First-principles data

Calculations on S substituting for O in FrHO (Cmc21) (8.33% S) with TASK yield a calculated widest gap near the Fermi level of 4.311 eV and a calculated gap between filled and empty levels of 4.311 eV.
Calculations on PdKH (Cmcm) with DFT (r2SCAN) yield a calculated widest gap near the Fermi level of 1.045 eV and a calculated gap between filled and empty levels of 1.045 eV.
As measured, undoped SnCaO3 (R-3) has a band gap of 4.4 eV (powder, optical absorption). With MS-PBEl, we obtain for an iridium atom occupying a calcium lattice site in ilmenite-type SnCaO$_3$ (1 in 8) (remark: doubtful) a calculated widest gap near the Fermi level of 1.665 eV.
Calculations on Mo2S3Te (P2/m) with r2SCAN+D3(BJ) yield a calculated widest gap near the Fermi level of 0.578 eV and a calculated gap between filled and empty levels of 0.578 eV.
Calculations on an iron atom occupying a silver lattice site (6-fold site) in Ag$_4$TeO$_4$S (P2$_1$3) (1 in 16) with PBEsol+U (remark: doubtful: the moment doesn't fit the electron count, so bands are partly filled on this k-mesh) yield a calculated widest gap near the Fermi level of 0.598 eV and a calculated gap between filled and empty levels of 0.000 eV.
When undoped ZnO (P63mc) is measured, the band gap is 3.3 eV (298 K). With hybrid DFT (HSE06), we obtain for a zirconium atom occupying a zinc lattice site in B4 ZnO (1 in 18) a calculated widest gap near the Fermi level of 2.168 eV and a calculated gap between filled and empty levels of 0.000 eV.
In the lab, undoped HfPbO3 (perovskite, Pbam) shows a band gap of 3.4 eV (optical measurement). Calculations on a neutral lead vacancy defect in HfPbO$_3$ (R3m) (35-atom cell) with hybrid DFT (HSE06) yield a calculated widest gap near the Fermi level of 4.449 eV and a calculated gap between filled and empty levels of 0.000 eV.
When undoped TiZn2O4 (cubic inverse spinel, Fd-3m) is measured, the optical gap is 3.56 eV (direct Tauc plot, phase assigned within multiphase powder, diffuse reflectance Tauc plot). Calculations on a neutral titanium vacancy defect in TiZn$_2$O$_4$ (Imma) (28-atom cell) with DFT-PBEsol (remark: doubtful: the moment doesn't fit the electron count, so bands are partly filled on this k-mesh) yield a calculated widest gap near the Fermi level of 1.258 eV and a calculated gap between filled and empty levels of 0.000 eV.
With DD-r2SCANH, we obtain for a neutral hydrogen vacancy defect in RuLi$_4$H$_6$ (R$\bar{3}$c) (44-atom cell) a calculated widest gap near the Fermi level of 2.732 eV, a calculated gap between filled and empty levels of 2.732 eV, a net spin moment of the cell of 1 μB and a largest spin moment on one atom of 0.186 μB.
Experimentally, GaTe (P63/mmc) has a smallest direct gap of 1.45 eV (film, optical transmission). With r2SCAN+rVV10, we obtain for a calcium atom occupying a gallium lattice site in h-GaTe (1 in 16) a calculated widest gap near the Fermi level of 0.330 eV and a calculated gap between filled and empty levels of 0.000 eV.
As measured, undoped TiZnO3 (R-3) has a band gap of 3.1 eV. With DFT-PBEsol, we obtain for a molybdenum atom occupying a titanium lattice site in LiNbO3-type TiZnO$_3$ (R3c) (1 in 8) a calculated widest gap near the Fermi level of 1.977 eV and a calculated gap between filled and empty levels of 0.000 eV.
Calculations on In$_2$Li$_2$STe$_3$ (C2) with HISS yield a calculated widest gap near the Fermi level of 2.557 eV and a calculated gap between filled and empty levels of 2.557 eV.